Calculated properties

At the optB88-vdW level, Sr2ZnN2 in I4/mmm, No. 139 shows a me* of 0.32 m_e.
At the r2SCAN level, BiCuSeO(100) surface in P4/nmm, No. 129 (5.8 Å film) shows a workfunction of 4.00 eV.
According to r2SCAN, the neutral silicon vacancy (V_Si) in fluorite-type CoSi2 in Fm-3m, No. 225 (24-atom cell) has a mean density of states in a window of roughly ±0.4 eV centred on EF of 0.406 states/eV per atom.
At the r2SCAN level, titanium replacing indium (Ti_In) in KInTe2 in I4/mcm, No. 140 (1 in 8) shows a theoretical maximum gap around the Fermi energy of 0.844 eV and a theoretical HOMO-LUMO gap of 0.421 eV.
At the PBE level, monoclinic Cr3Se4(001) surface (17.2 Å film) shows a workfunction of 4.86 eV.
At the HSE06@PBE level, a (110) slab of cubic diamond (C) (8.8 Å film, hydrogen-capped) shows an electron affinity of 0.82 eV.
According to PET-OMat-S (machine-learned potential), Ge3Si6C in Cm has an incompressibility of 87 GPa.
According to LDA, GaB3P4 in P-43m, No. 215 has an incompressibility of 143 GPa.
According to rSCAN, 3C-GaP(110) surface (5.8 Å film) has an electron affinity of 5.04 eV. Measurements on it find an electron affinity of 3.74 eV ((110) face, photoemission ionisation energy less the band gap).
According to PBEsol, Ga4AlAs5(100) surface in I-4, No. 82 (13.5 Å film) has a surface energy of 0.99 J m-2.
At the PBEsol level, a (100) film of Ni2MnGa (about 8 Å thick ({110} on the underlying tetragonal axes), with W for the outermost Mn) shows a workfunction of 4.81 eV.
According to PET-MAD-S 1.6 (machine-learned potential), the neutral bismuth vacancy (V_Bi) in In2Bi in P6_3/mmc, No. 194 (36-atom cell, In-rich) has a defect formation energy of 0.71 eV.
At the PBEsol level, cubic BN(110) surface (9.0 Å film) (remark: doubtful: it includes the strain energy of another functional's geometry) shows a surface energy of 3.14 J m-2.
At the PBE+D3 level, a neutral Cd vacancy in CdSiAs2 in R3m (28-atom cell, from the pure elements) shows a defect formation energy of 0.49 eV.
At the LDA level, a two-dimensional crystal of ScSbSTe2 in R3m, No. 160 (1 layer) (remark: doubtful) shows an ionization potential of 4.24 eV.
According to PBE, Ge substituting for N (site 2 of 4) in YScAl4N6 in Cm (1 in 18) has a total magnetic moment per cell of 1 Bohr magnetons and a largest atomic spin magnetic moment of 0.580 Bohr magnetons.
At the SCAN level, the neutral tungsten vacancy (V_W) in WMoSeTe3 in P3m1, No. 156 (24-atom cell, from the pure elements) (remark: doubtful: it includes the strain energy of another functional's geometry) shows a defect formation energy of 2.94 eV.
According to PBE, Ni4AgCuSn2 in P4/mmm has an incompressibility of 140 GPa.
At the PBE level, bismuth replacing cadmium (Bi_Cd) in PbCdTe2 in R-3m, No. 166 (14.3% Bi) shows a mean density of states in a window of roughly ±0.4 eV centred on EF of 0.167 states/eV per atom.
At the PBE+D3(BJ) level, a two-dimensional crystal of SnSSe in Pm, No. 6 (1 layer) shows a mean distance to the closest neighbouring atom of 2.631 Å, a height difference Δz between the highest and lowest atoms of 3.261 Å, a cell parameter a of 3.742 Å and a cell parameter along the b axis of 6.464 Å.
According to AM05, a neutral H interstitial in GeS in R3m (32-atom cell, Ge-rich) (remark: doubtful: it includes the strain energy of another functional's geometry) has a defect formation energy of 1.45 eV.
According to HSE06@PBE, chalcopyrite CdGeP2(110) surface in I-42d, No. 122 (4.0 Å film) has an electron affinity of 4.16 eV. Experimentally, CdGeP2 (chalcopyrite, I-42d) has an electron affinity of 3.98 eV.
According to PBE0@PBE, Li2Bi2Se3S(100) surface in Imm2, No. 44 (5.6 Å film) has an ionization potential of 5.56 eV.
At the r²SCAN+D3(BJ) level, a neutral rhodium antisite on the sodium site (Rh_Na) in Na2LiRh3O6 in C2/m, No. 12 (36-atom cell) shows a total magnetic moment per cell of 2 Bohr magnetons and a largest atomic spin magnetic moment of 1.373 Bohr magnetons.